With DFT (PBE), we obtain for MgZn2O3 (P-3m1) a static dielectric constant of 21.7.

With DFT (PBEsol), we obtain for calcite-type AlBO3 (R-3c) (-3% biaxial strain in the (0001) plane) a static dielectric constant of 7.9.

With DFT (PBEsol), we obtain for ordered Mg0.5Zn0.5O (Pm, No. 6) (strained +0.75% in shear between [001] and [010]) a static dielectric constant of 7.6.

Calculations on rutile magnesium fluoride (P42/mnm, No. 136) (biaxial ε∥ = -2.4%, (001) plane) with DFT (PBEsol) yield a static dielectric constant of 5.5. In the lab, unstrained MgF2 (P42/mnm) shows a static permittivity of 5.5.

With PBE+D3(BJ), we obtain for CdCl2 (R-3m) (+2% biaxial strain in the (0001) plane) a static dielectric constant of 7.3.

Calculations on ordered PbZr0.5Ti0.5O3 (P4mm, No. 99) with DFT (PBE) yield a static dielectric constant of 154.0. In experiments on PbZr0.5Ti0.5O3 (tetragonal perovskite, mainly c-axis oriented, slight rhombohedral content, P4mm), the static permittivity is 250 (film, along c, 300 K, LCR meter).

Calculations on ordered Sc0.5Al0.5N (P3m1, No. 156) with DFT (r2SCAN) yield a static dielectric constant of 11.1.

Calculations on tungsten dinitride (WN2) (P-6m2, No. 187) ([1-100] axis strained by +2%, remaining dimensions unchanged) with DFT (PBEsol) yield a static dielectric constant of 13.9.

Calculations on ordered BaZr0.5Ti0.5O3 (Fm-3m, No. 225) with DFT-LDA yield a static dielectric constant of 77.1.

With DFT (PBEsol), we obtain for Cs2 Se3 (Cmc21, No. 36) (remark: doubtful) a static dielectric constant of 9.5.

Calculations on zinc-blende gallium(III) phosphide (F-43m, No. 216) (keeping the AlP lattice) with DFT (PBE) yield a static dielectric constant of 12.9. Experimentally, unstrained GaP (cubic, F-43m) has a static permittivity of 11.1.

With DFT-LDA, we obtain for KHF2 (I4/mcm) (-0.75% uniaxial strain along [100]) a static dielectric constant of 5.2.

Calculations on chalcopyrite silver thiogallate (I-42d, No. 122) (P = 2 GPa) with DFT (PBEsol) (remark: doubtful) yield a static dielectric constant of 9.9. In experiments on AgGaS2 (chalcopyrite, I-42d) at ambient pressure, the static permittivity is 8.37.

Calculations on SrSnO3 (Pm-3m) (at 20 GPa) with DFT (PBEsol) yield a static dielectric constant of 28.7. When SrSnO3 (Pnma) at ambient pressure is measured, the static permittivity is 12 (ceramic).

With DFT (PBE), we obtain for α-aluminium fluoride a static dielectric constant of 5.0. Experiment gives it a static permittivity of 6.

Calculations on ordered MgS0.25Te0.75 (P-4m2, No. 115) with DFT (PBE) yield a static dielectric constant of 8.0.

Calculations on Hf1 O4 Sn1 (Cmmm, No. 65) (biaxial ε∥ = -0.75%, (001) plane) with DFT (PBEsol) yield a static dielectric constant of 16.9.

With DFT (PBEsol), we obtain for titanium orthosilicate (TiSiO4) (Cmmm, No. 65) (remark: doubtful) a static dielectric constant of 103.2. When Ti0.5Si0.5O2 (alloy) is measured, the static permittivity is 23 (sol-gel film calcined at 600 C, 0.5 kHz to 13 MHz, approximate).

With DFT (PBE), we obtain for gamma-Si3N4 (Fd-3m) a static dielectric constant of 12.8. Measurements on Si3N4 (phase not stated) find a static permittivity of 7.5 (300 K).

Calculations on ordered Ge0.75Si0.25O2 (Cmmm, No. 65) with DFT (PBEsol) yield a static dielectric constant of 13.2.

Calculations on Mg3 S2 Se1 (P3m1, No. 156) with DFT (PBEsol) yield a static dielectric constant of 6.9.

Calculations on K2TaPO6 (Fm-3m) with DFT (PBEsol) yield a static dielectric constant of 36.1.

Calculations on Ag1 Al1 As2 P2 (C2, No. 5) (P = 0.5 GPa) with DFT (PBEsol) (remark: doubtful) yield a static dielectric constant of 18.3.

Calculations on wurtzite aluminum antimonide with DFT (PBEsol) (remark: doubtful) yield a static dielectric constant of 13.0. Measurements on AlSb (zincblende, F-43m) find a static permittivity of 11.

Calculations on gamma-copper iodide (F-43m, No. 216) with DFT (PBEsol) (remark: doubtful) yield a static dielectric constant of 7.7. Experimentally, CuI (F-43m) has a static permittivity of 6.5 (experimental value quoted from Hanson et al.).

Calculations on rhombohedral LAO (R-3c, No. 167) (biaxial ε∥ = +2%, (11-20) plane) with DFT-LDA yield a static dielectric constant of 28.0. In experiments on unstrained LaAlO3 (perovskite, R-3c), the static permittivity is 24 (300 K, length-dependent impedance measurement).

Calculations on ordered Cd0.25Zn0.75S0.75Se0.25 (Cm, No. 8) (biaxial ε∥ = +1.6%, (001) plane) with DFT (r2SCAN) yield a static dielectric constant of 9.1.

Calculations on PbTiO3 (Amm2) with DFT (PBEsol) (remark: doubtful) yield a static dielectric constant of 201.4. Experiment gives PbTiO3 (tetragonal perovskite, P4mm) a static permittivity of 200 (298 K).

Calculations on ordered ZnS0.5Te0.5 (P-4m2, No. 115) with DFT (PBE) (remark: doubtful) yield a static dielectric constant of 11.5.

Calculations on hafnium orthosilicate (HfSiO4) (Cmmm, No. 65) with DFT (PBEsol) yield a static dielectric constant of 21.8. Experiment gives HfSiO4 (amorphous) a static permittivity of 11.

With DFT (PBEsol), we obtain for Al1 B1 N2 (P3m1, No. 156) a static dielectric constant of 10.3.

Calculations on anatase TiO2 (I41/amd) (-1.5% biaxial strain in the (001) plane) with DFT (PBEsol) yield a static dielectric constant of 38.6. As measured, unstrained TiO2 (anatase, I41/amd) has a static permittivity of 31 (298 K, at 1 MHz).